formula  symmetry  experimental value  method  result
BaSn3O4  R3m  -  HISS  calculated band gap by HISS 2.13 eV; calculated excess of the least direct gap over the band gap by HISS 0.00 eV
Cu2BeGeS4  I-42m  -  HISS  calculated band gap by HISS 2.00 eV; calculated excess of the least direct gap over the band gap by HISS 0.12 eV
tetragonal CuN₃  I4₁/amd  CuN3 (I41/a): band gap = 4.17 eV  HISS  calculated band gap by HISS 2.47 eV; calculated excess of the least direct gap over the band gap by HISS 0.00 eV
tetragonal GaCd₂CuTe₄  I4̄2m  -  HISS  calculated band gap by HISS 1.68 eV; calculated excess of the least direct gap over the band gap by HISS 0.00 eV
Ag2CuAsS4  I-4  -  HISS  calculated band gap by HISS 1.84 eV; calculated excess of the least direct gap over the band gap by HISS 0.00 eV
tetragonal Hg₄MgTe₅  I4̄m2  -  HISS  calculated band gap by HISS 0.71 eV; calculated excess of the least direct gap over the band gap by HISS 0.00 eV
triclinic Ga₂BaGeS₆  P1  Ga2BaGeS6 (trigonal, R3): band gap = 3.26 eV  HISS  calculated band gap by HISS 4.28 eV; calculated excess of the least direct gap over the band gap by HISS 0.13 eV
tetragonal InAuSe₂  I4̄2m  -  HISS  calculated band gap by HISS 2.69 eV; calculated excess of the least direct gap over the band gap by HISS 0.29 eV
wurtzite-stannite Cu2ZnGeS4  Pmn21  band gap = 2.2 eV (orthorhombic)  HISS  calculated band gap by HISS 2.30 eV; calculated excess of the least direct gap over the band gap by HISS 0.00 eV
monoclinic Mo₃N₂  C2/m  -  HISS  calculated band gap by HISS 0.00 eV
orthorhombic Sn₂CaO₃  Pnma  -  HISS  calculated band gap by HISS 2.36 eV; calculated excess of the least direct gap over the band gap by HISS 0.06 eV
ZnBeSi2N4  I-4  -  HISS  calculated band gap by HISS 5.54 eV; calculated excess of the least direct gap over the band gap by HISS 0.16 eV
Hg2CdZnS4  I-42m  -  HISS  calculated band gap by HISS 1.80 eV; calculated excess of the least direct gap over the band gap by HISS 0.00 eV
monoclinic SnZnCu₂S₄  Pc  -  HISS  calculated band gap by HISS 1.84 eV; calculated excess of the least direct gap over the band gap by HISS 0.00 eV
defect chalcopyrite Ga₂CdSe₄  -  band gap = 2.43 eV  HISS  calculated band gap by HISS 2.78 eV; calculated excess of the least direct gap over the band gap by HISS 0.00 eV
Cu2MgSnS4  I-42m  band gap = 1.6 eV  HISS  calculated band gap by HISS 2.03 eV; calculated excess of the least direct gap over the band gap by HISS 0.00 eV
trigonal BaK₂O₂  P3̄m1  -  HISS  calculated band gap by HISS 4.31 eV; calculated excess of the least direct gap over the band gap by HISS 0.40 eV
AgZn2GaSe4  I-42m  -  HISS  calculated band gap by HISS 2.27 eV; calculated excess of the least direct gap over the band gap by HISS 0.00 eV
B1 ZnO  -  ZnO (phase not stated): band gap = 3.37 eV (bulk literature value)  HISS  calculated band gap by HISS 3.81 eV; calculated excess of the least direct gap over the band gap by HISS 1.30 eV
sinnerite (Cu₆As₄S₉)  -  -  HISS  calculated band gap by HISS 1.33 eV; calculated excess of the least direct gap over the band gap by HISS 0.02 eV
cubic HfOS  P2₁3  -  HISS  calculated band gap by HISS 4.57 eV; calculated excess of the least direct gap over the band gap by HISS 0.82 eV
BaMg2O3  C2/m  -  HISS  calculated band gap by HISS 5.07 eV; calculated excess of the least direct gap over the band gap by HISS 0.12 eV